Calculated properties

ordered Si$_{0.5}$Ge$_{0.5}$ in P6$_{3}$/mmc, no. 194 was studied in PBE, where its longitudinal wave speed c$_{L}$ in a polycrystal equals 4.877 km/s, its polycrystalline transverse sound velocity equals 2.419 km/s and its Debye temperature from elastic constants equals 306.1 K.
Within PBEsol, κ-Co$_{3}$AlC is found to have a longitudinal wave speed c$_{L}$ in a polycrystal of 7.698 km/s, a polycrystalline transverse sound velocity of 4.205 km/s and a Debye temperature from elastic constants of 648.8 K.
Within PBEsol, Al$_{3}$AsSb$_{2}$ in Imm2, no. 44 is found to have a longitudinal wave speed c$_{L}$ in a polycrystal of 4.973 km/s, a polycrystalline transverse sound velocity of 2.781 km/s and a Debye temperature from elastic constants of 307.0 K.
SnSi$_{2}$N$_{4}$ in Imma, no. 74 was studied in GFN1-xTB (tight binding), where its longitudinal wave speed c$_{L}$ in a polycrystal equals 8.682 km/s, its polycrystalline transverse sound velocity equals 5.303 km/s and its Debye temperature from elastic constants equals 818.8 K.
Within PET-OMat-S (machine-learned potential), Pd$_{3}$Ni in Pm$\bar{3}$m, no. 221 is found to have a longitudinal wave speed c$_{L}$ in a polycrystal of 4.581 km/s, a polycrystalline transverse sound velocity of 2.220 km/s and a Debye temperature from elastic constants of 306.1 K.
HgCo$_{2}$Ti in Fm$\bar{3}$m, no. 225 (same cell size and shape as TiCo$_{2}$Sn) was studied in PET-OMat-S (machine-learned potential), where its longitudinal wave speed c$_{L}$ in a polycrystal equals 4.326 km/s, its polycrystalline transverse sound velocity equals 1.920 km/s and its Debye temperature from elastic constants equals 267.1 K.
GaIn$_{4}$P$_{4}$As in Imm2, no. 44 was studied in LDA, where its longitudinal wave speed c$_{L}$ in a polycrystal equals 4.879 km/s, its polycrystalline transverse sound velocity equals 2.666 km/s and its Debye temperature from elastic constants equals 305.5 K.
Within PET-OMat-S (machine-learned potential), ErScAuGa in F-43m is found to have a longitudinal wave speed c$_{L}$ in a polycrystal of 3.423 km/s, a polycrystalline transverse sound velocity of 1.498 km/s and a Debye temperature from elastic constants of 181.8 K.
Ni$_{3}$Zr in Pm$\bar{3}$m, no. 221 (same cell size and shape as TiNi$_{3}$) was studied in SevenNet-l3i5 (machine-learned potential), where its longitudinal wave speed c$_{L}$ in a polycrystal equals 6.659 km/s, its polycrystalline transverse sound velocity equals 2.841 km/s and its Debye temperature from elastic constants equals 420.9 K.
Within PET-OMat-S+D3(BJ) (machine-learned potential), cubic potassium hexabromostannate is found to have a longitudinal wave speed c$_{L}$ in a polycrystal of 2.556 km/s, a polycrystalline transverse sound velocity of 1.375 km/s and a Debye temperature from elastic constants of 142.8 K.
In experiments on unstrained InN (P63mc), the Debye temperature is 660 K (298 K). rock-salt indium nitride (same cell size and shape as HfN) was studied in PET-OMat-S (machine-learned potential), where its longitudinal wave speed c$_{L}$ in a polycrystal equals 6.681 km/s, its polycrystalline transverse sound velocity equals 3.576 km/s and its Debye temperature from elastic constants equals 524.5 K.
Experiment gives LaS (Fm-3m) a Debye temperature of 276 K (NaCl type, calorimetric, from specific heat at helium temperatures). Within PET-OMAD-S (machine-learned potential), B1 lanthanum monosulfide is found to have a longitudinal wave speed c$_{L}$ in a polycrystal of 4.948 km/s, a polycrystalline transverse sound velocity of 2.260 km/s and a Debye temperature from elastic constants of 260.4 K.
In experiments on ZrO2 (phase not stated), the longitudinal speed of sound is 7020 m/s (ceramic, sample density 5.70 g/cm3) and the transverse speed of sound is 3.66 km/s (ceramic, sample density 5.70 g/cm3). cubic zirconia in Fm$\bar{3}$m, no. 225 was studied in PET-MAD-S 1.6 (machine-learned potential), where its longitudinal wave speed c$_{L}$ in a polycrystal equals 8.234 km/s, its polycrystalline transverse sound velocity equals 4.615 km/s and its Debye temperature from elastic constants equals 688.8 K.
Be$_{3}$CdTe$_{4}$ in P$\bar{4}$3m, no. 215 was studied in SevenNet-l3i5 (machine-learned potential), where its longitudinal wave speed c$_{L}$ in a polycrystal equals 3.772 km/s, its polycrystalline transverse sound velocity equals 2.058 km/s and its Debye temperature from elastic constants equals 230.1 K.
Within PET-OMat-S (machine-learned potential), rubidium germanium bromide (RbGeBr$_{3}$) in Pm$\bar{3}$m, no. 221 (same cell size and shape as RbSnBr$_{3}$) is found to have a longitudinal wave speed c$_{L}$ in a polycrystal of 2.499 km/s, a polycrystalline transverse sound velocity of 1.534 km/s and a Debye temperature from elastic constants of 146.7 K.
PbSnBa$_{6}$O$_{2}$ in Fm$\bar{3}$m, no. 225 was studied in PBE, where its longitudinal wave speed c$_{L}$ in a polycrystal equals 3.473 km/s, its polycrystalline transverse sound velocity equals 2.103 km/s and its Debye temperature from elastic constants equals 213.7 K.
As measured, Ru (A3, P63/mmc) has a Debye temperature of 580 K. As measured, Ru (P63/mmc) has a longitudinal speed of sound of 6.78 km/s (single crystal, 295 K). As measured, Ru (hcp, P63/mmc) has a transverse speed of sound of 3740 m/s. Within GFN1-xTB (tight binding), fcc ruthenium is found to have a longitudinal wave speed c$_{L}$ in a polycrystal of 5.896 km/s, a polycrystalline transverse sound velocity of 3.553 km/s and a Debye temperature from elastic constants of 484.7 K.
Ag$_{7}$Li in Fm$\bar{3}$m, no. 225 was studied in PET-OMAD-S (machine-learned potential), where its longitudinal wave speed c$_{L}$ in a polycrystal equals 3.930 km/s, its polycrystalline transverse sound velocity equals 1.940 km/s and its Debye temperature from elastic constants equals 255.6 K.
Experiment gives PbSe (Fm-3m) a longitudinal speed of sound of 3200 m/s (300 K, ultrasonic pulse-echo), a transverse speed of sound of 1760 m/s (NaCl type) and a Debye temperature of 156 K (0 K). Within LDA, B1 lead selenide is found to have a longitudinal wave speed c$_{L}$ in a polycrystal of 3.456 km/s, a polycrystalline transverse sound velocity of 1.978 km/s and a Debye temperature from elastic constants of 217.9 K.
Within PBE, ordered Ga$_{0.8}$Al$_{0.2}$As in I$\bar{4}$m2, no. 119 is found to have a longitudinal wave speed c$_{L}$ in a polycrystal of 4.934 km/s, a polycrystalline transverse sound velocity of 2.916 km/s and a Debye temperature from elastic constants of 334.9 K.
AuCu3-type In$_{3}$Sc was studied in MACE-MPA-0 (machine-learned potential), where its longitudinal wave speed c$_{L}$ in a polycrystal equals 3.611 km/s, its polycrystalline transverse sound velocity equals 1.910 km/s and its Debye temperature from elastic constants equals 222.5 K.
Within PET-OMat-S (machine-learned potential), rock-salt tin monophosphide in Fm$\bar{3}$m, no. 225 is found to have a longitudinal wave speed c$_{L}$ in a polycrystal of 4.607 km/s, a polycrystalline transverse sound velocity of 2.687 km/s and a Debye temperature from elastic constants of 317.1 K.
Within PET-MAD-S 1.6 (machine-learned potential), cubic perovskite SrNbO3 in Pm-3m is found to have a longitudinal wave speed c$_{L}$ in a polycrystal of 7.142 km/s, a polycrystalline transverse sound velocity of 3.853 km/s and a Debye temperature from elastic constants of 542.1 K.
Within PET-MAD-S 1.6 (machine-learned potential), SnRb$_{4}$S$_{4}$ in P$\bar{4}$3m, no. 215 is found to have a longitudinal wave speed c$_{L}$ in a polycrystal of 3.194 km/s, a polycrystalline transverse sound velocity of 1.896 km/s and a Debye temperature from elastic constants of 192.9 K.